Simulation summary

At the r2SCAN+rVV10 level, palmierite-type Ba3V2O8 shows a calculated min. direct gap of 4.36 eV. As measured, it has an optical gap of 3.57 eV (powder, diffuse reflectance edge). According to HSE06, CdAl4As4Se (R3m) has a calculated min. direct gap of 2.37 eV. At the HSE06 level, Y2O2Se (P-3m1, no. 164) shows a calculated min. direct gap of 3.42 eV. According to HSE06, AgCuTiTe3 (C2/m, no. 12) has a calculated min. direct gap of 0.77 eV. At the HSE06 level, Ag2CdGeSe4 (I-4, no. 82) shows a calculated min. direct gap of 1.17 eV, a ρ of 5.56 g/cc and an E_compound − E_competing phases of -13 meV per atom. According to r2SCAN+U, NiV2Te2O10 (P-1, no. 2) has a calculated min. direct gap of 2.32 eV. According to HSE06, Y4NiMnCr2O12 (P-1, no. 2) has a calculated min. direct gap of 2.89 eV and a calculated fundamental gap including spin–orbit effects of 2.63 eV. At the HSE06 level, TlAgO2 (R-3m, no. 166) shows a calculated min. direct gap of 0.74 eV. At the HSE06 level, Cd3Se2S (Cc, no. 9) shows a calculated min. direct gap of 1.65 eV and a calculated fundamental gap including spin–orbit effects of 1.55 eV. According to HSE06, Rb2Mg2Si2O7 (P-31m, no. 162) has a calculated min. direct gap of 7.03 eV. At the HSE06 level, LiTbO2 (Pnma, no. 62) (remark: 4f levels left out) shows a calculated min. direct gap of 6.24 eV. At the HSE06 level, RbNa2NbO4 (I-42m, no. 121) shows a calculated min. direct gap of 5.87 eV and a calculated fundamental gap including spin–orbit effects of 5.74 eV.